Computed values

intermetallic NiPt$_{2}$ (I4$_{1}$/amd) was studied in r2SCAN, where its nearest neighbours (Pt–Pt) equals 2.64 Å and its nearest neighbours (Ni–Pt) equals 2.65 Å.

MgScRhO$_{4}$ (magnesium scandium rhodium oxide) (Imma) was studied in r2SCAN, where its elastic constant (C44) equals 60.2 GPa, its elastic constant (C55) equals 63.8 GPa and its elastic constant (C66) equals 58.4 GPa.

Within r2SCAN shifted to the HSE06 gap, Li$_{5}$TcO$_{5}$ (lithium technetium oxide) (C2/m) is found to have a refractive index at 589 nm (along a) of 1.55, a refractive index at 589 nm (nearly perpendicular to the ab plane) of 2.14 and a refractive index at 589 nm (nearly perpendicular to the ac plane) of 2.38.

SbI$_{5}$F$_{6}$ (P$\bar{1}$) was studied in r2SCAN+rVV10, where its electrons per atom (filled shells, Sb 5s) equals 0.6, its band centre from the valence band top (filled shells, Sb 5s) equals -9.66 eV, its electrons per atom (filled shells, Sb 5p) equals 0.8, its band centre from the valence band top (filled shells, Sb 5p) equals -6.49 eV, its electrons per atom (filled shells, I 5p) equals 4.7 and its band centre from the valence band top (filled shells, I 5p) equals -2.18 eV.

Within r2SCAN+rVV10, RaEuTe$_{2}$ (radium europium telluride) (R$\bar{3}$m) is found to have a nearest neighbours (Eu–Te) of 3.32 Å and a nearest neighbours (Ra–Te) of 3.56 Å.

Within r2SCAN+rVV10, intermetallic KNaCa$_{2}$Bi$_{2}$ (P4mm) is found to have a mean Bader charge (K) of 0.75 e, a mean Bader charge (Na) of 0.83 e, a mean Bader charge (Ca) of 1.34 e and a mean Bader charge (Bi) of -2.13 e.

Na2Ag2NiCl6 (C2/m) was studied in r2SCAN+U+rVV10 shifted to the HSE06 gap, where its refractive index at 589 nm (at 26° from a) equals 1.85, its refractive index at 589 nm (along b) equals 1.91 and its refractive index at 589 nm (at 46° from c) equals 1.92.

intermetallic CrCoNi$_{2}$ (I$\bar{4}$m2) was studied in r2SCAN, where its resistivity times mean free path along worst axis equals 10.6 ×10⁻¹⁶ Ω m² and its spin polarisation of current equals 6 %.

La$_{2}$CuNpS$_{5}$ (lanthanum copper neptunium sulfide) (Cmc2$_{1}$) was studied in r2SCAN, where its volume equals 22.6 Å³ per atom.

Within r2SCAN, intermetallic CaMgNi (Pnma) is found to have a colour CIELAB (L*) of 84, a colour CIELAB (a*) of 0.00, a colour CIELAB (b*) of 0.00 and a colour CIELAB (C*) of 0.00.

Cs$_{6}$ICl$_{5}$ (C2/m) was studied in r2SCAN+rVV10, where its electron density of states mass equals 0.41 m_e, its effective density of conduction states at 300 K equals 6.5e+18 per cm³, its distance to the next conduction band equals 1.03 eV, its hole mass equals 7.3 m_e, its hole density of states mass equals 15 m_e and its effective density of valence states at 300 K equals 1.5e+21 per cm³.

Within r2SCAN, Am$_{5}$CmN$_{6}$ (C2/m) is found to have a mean Bader charge (Am) of 1.64 e, a mean Bader charge (Cm) of 1.72 e and a mean Bader charge (N) of -1.65 e.

Within r2SCAN+rVV10, C₄H₆AgN₃ (Pna2₁, orthorhombic) is found to have a volume of 9.5 Å³ per atom. When C4H6AgN3 (Pna21) is measured, the volume is 9.96 Å³/atom (143 K, diffraction).

Within r2SCAN, CaCuAg2Al2 (Cmmm) is found to have a bulk modulus of 83 GPa.

Within r2SCAN, CaAgRhF6 (P42nm) is found to have a density of 4.52 g/cm³.

BaN (barium nitride) (C2/m) was studied in HSE06, where its calculated band gap equals 0.00 eV.